Within PW91, Cu₂Se₂Tl (I4/mmm) ((100) in-plane biaxial strain of +1.2%) is found to have a calculated band-gap energy of 0.00 eV.
Within r²SCAN, Sc3InAl2N6 (Amm2) (on the lattice of Sc3GaAl2N6) is found to have a calculated direct band gap of 2.066 eV.
S₃Se₃Sn₂Ti (P3m1) was studied in rev-vdW-DF2, where its mean atomic volume equals 23.3 Å^3/atom.
A sheet of In6Se5S (-1% uniaxial strain along a shortest lattice vector) was studied in GGA-PBEsol (remark: doubtful), where its ionisation energy equals 6.10 eV.
Ge₅Si (Imm2) (+1.5% biaxial strain in (001), no Poisson relaxation) was studied in r²SCAN (remark: without LO-TO splitting), where its ω_max(Γ) equals 381 cm-1.
BaFe₂O₆Pb (P4/mmm) ((001) in-plane biaxial strain of -0.8%) was studied in GGA-PBE, where its mean atomic volume equals 12.1 Å^3/atom.
Within PET-MAD-S 1.6 (machine-learned potential), Ru₁₁Ta (R32) is found to have a minimum optical phonon frequency ω_min at the Γ point (imaginary modes negative) of 99.63 cm-1.
Within r²SCAN, MoS₈Sn₃ (R3̄m) (remark: doubtful: it includes the strain energy of another functional's geometry) is found to have a formation energy per atom of -0.47 eV atom⁻¹.
Within GFN1-xTB (tight binding), ordered Sn₀.₄Si₀.₆ (Cm) ((001) in-plane biaxial strain of +2%) is found to have an E(ε) − E(0) of 6.652 meV atom⁻¹ and an average in-plane normal stress (+ tensile, − compressive) of 2.061 GPa.
NbMoN2 (P3m1) was studied in PET-MAD-S 1.6 (machine-learned potential), where its arithmetic mean of the Voigt and Reuss shear moduli equals 47.09 GPa, its isotropic Young's modulus in the Voigt–Reuss–Hill (VRH) scheme equals 132.1 GPa, its elastic stiffness c11 equals 261.3 GPa, its elastic stiffness c12 equals 186.9 GPa, its elastic stiffness c13 equals 164.5 GPa and its elastic stiffness c33 equals 552.0 GPa.
AlLa₂NiO₆ (P4/mmm) was studied in revPBE (remark: doubtful), where its largest atomic spin magnetic moment equals 0.341 μ_B.
Within WC, GeNi₂SiTi₂ (P2₁/m) (+1% biaxial strain in (010), no Poisson relaxation) (remark: doubtful: the average over energy may be far from the value at the Fermi level itself, and can even change the other way) is found to have a N(E) within ~0.4 eV of EF of 0.567 states/eV per atom.
SnPbSe2 (R-3m) (-3.6% biaxial strain in the (10-10) plane) was studied in GGA-PBE (remark: without LO-TO splitting), where its ω_max(Γ) equals 145 cm-1.
Within LDA, Cl₃V (R3̄) (under 4 GPa) is found to have a magnetic moment per atom of 0.50 μB/atom.
Sn2Ge3Si3 (P3m1) was studied in RPBE, where its formation energy per atom equals 0.12 eV atom⁻¹.
zincblende GaN was studied in GGA-PBE, where its mean atomic volume equals 11.8 Å^3/atom. As measured, GaN (P63mc) has a volume of 11.52 Å³/atom (diffraction).
NiSi₄TiZr₂ (Pm) was studied in GGA-PBE, where its d_min(Ni–first shell) equals 2.371 Å and its longest Ni bond length in the first coordination shell equals 2.525 Å.
Within GGA-PBE, Ti6Fe16Ir7 (Fm-3m) is found to have a magnetic moment per atom of 1.04 μB/atom.
Within GGA-PBE, BaPtIn (P-6m2) is found to have a minimum optical phonon frequency ω_min at the Γ point (imaginary modes negative) of 47.97 cm-1.
ordered Ge₀.₂Si₀.₈C (Cm) (+3% uniaxial deformation along [010]) was studied in GGA-PBEsol (remark: doubtful: it includes the strain energy of another functional's geometry), where its E(ε) − E(0) equals 17.12 meV atom⁻¹.
Within PBE0, F₄KMnNa (I4mm) is found to have a magnetic moment per atom of 0.00 μB/atom.
Within LDA, Al₂GaIn₃P₆ (P3m1) (strained +1.12% in shear between [112̄0] and [0001]) is found to have an effective mass of electrons of 0.13 m_e.
Ru8FePt7Bi8 (Fm-3m) was studied in GGA-PBE, where its length of lattice vector a equals 12.33 Å.
Within PET-OMat-S (machine-learned potential), Al₆N₅Sb (P3m1) is found to have a formation energy per atom of -1.12 eV atom⁻¹.
Within GGA-PBE, a freestanding sheet of ordered Mo₀.₅W₀.₅S₂ (uniaxial strain εyy = +3%, y in-plane and ⊥ shortest lattice vector) is found to have an effective mass of electrons of 0.37 m_e.
Within PET-OMAD-S (machine-learned potential), CSiV₂ (R3̄m) is found to have an elastic stiffness c11 of 275.1 GPa, an elastic stiffness c12 of 141.3 GPa, an elastic stiffness c13 of 142.1 GPa, an elastic stiffness c33 of 389.8 GPa and an elastic stiffness c44 of -5.39 GPa.
Within MACE-MPA-0 (machine-learned potential), Ag₂CMg₂O (R3m) is found to have a formation energy per atom of -0.09 eV atom⁻¹.
CsO₂V (Cmce) was studied in PBE+U, where its magnetic moment per atom equals 0.50 μB/atom.
Within GGA-PBEsol, ordered Sn₀.₅Ge₀.₅ (P6₃/mmc) (under 4 GPa) (remark: doubtful) is found to have a ⟨vF⟩ of 11.02 10⁵ m/s.
ordered GaAs₀.₂Sb₀.₈ (Imm2) (-0.75% uniaxial deformation along [100]) was studied in GGA-PBE, where its E(ε) − E(0) equals 0.461 meV atom⁻¹ and its uniaxial normal stress (compression negative) equals -0.607 GPa.
CoFeMnSn (F4̄3m) was studied in optB88-vdW, where its mean atomic volume equals 13.2 Å^3/atom.
In3P2Sb (P3m1) was studied in GGA-PBE (remark: doubtful), where its elastic stiffness c44 equals 21.58 GPa, its polycrystalline Poisson's ratio ν (Hill average) equals 0.310, its Vickers hardness (empirical model) equals 3.199 GPa, its speed of sound (longitudinal, polycrystalline) equals 3.948 km s⁻¹, its polycrystalline transverse sound velocity equals 2.072 km s⁻¹ and its Debye temperature ΘD from the average sound velocity equals 223.0 K.